ordered AlP$_{0.4}$Sb$_{0.6}$ (R3m), cell parameters taken from Ga$_{5}$P$_{2}$Sb$_{3}$ / r2SCAN / mean NN distance 2.481 Å / avg. NN distance at the Al site (4 neighbors) 2.546 Å
Ca$_{3}$MnCuO$_{5}$ (Imm2) / r2SCAN / average volume per atom 12.3 A^3/atom
Ta$_{5}$Cu (P4/mmm) / r2SCAN / computed electronic band gap 0.00 eV
SnGeS4 (I-4), +4.5% biaxial strain in the (100) plane / sX-LDA / computed electronic band gap 2.62 eV
Ir$_{2}$SnGeSe$_{8}$ (P$\bar{1}$) / HSE06+D3(BJ) (remark: doubtful: the cell and its end members may not have kept one structure) / energy of mixing ΔE$_{mix}$ (reference states: IrSnSe$_{4}$ and IrGeSe$_{4}$, both in space group C2/m) 6.014 meV/atom
ZnAl$_{4}$As$_{4}$S (R3m), +2.4% (0001) biaxial strain, out-of-plane dimension fixed / HISS / computed electronic band gap 2.55 eV
CaMgSi (P4/nmm) / PET-OMAD-S (machine-learned potential) / average volume per atom 22.7 A^3/atom; vs expt.: CaMgSi (Pnma): volume = 22.68 Å³/atom (100 K, diffraction)
Mo$_{2}$Co$_{2}$PtNi (P4/mmm) / PET-OMat-S (machine-learned potential) (remark: doubtful: the cell is unstable against strain in DFT) / elastic stiffness c11 196.0 GPa / elastic stiffness c12 286.2 GPa / elastic stiffness c13 159.1 GPa / elastic stiffness c33 353.5 GPa / elastic stiffness c44 83.07 GPa
dehydroxylated pyrophyllite (Al$_{2}$Si$_{4}$O$_{11}$), +2.25% (001) biaxial strain, out-of-plane dimension fixed / rVV10 / lowest zone-center optical phonon frequency (negative if imaginary) 89.36 1/cm
Ag$_{4}$SiGeSe$_{6}$ (Cm) / PBEsol (remark: without LO-TO splitting) / highest Γ-point phonon frequency 418 1/cm
ScRhZn$_{2}$ (I4/mmm) / PBEsol / bulk modulus B$_{0}$ 133 GPa
YGa$_{3}$N$_{4}$ (R3m) / PBEsol / lowest zone-center optical phonon frequency (negative if imaginary) 41.27 1/cm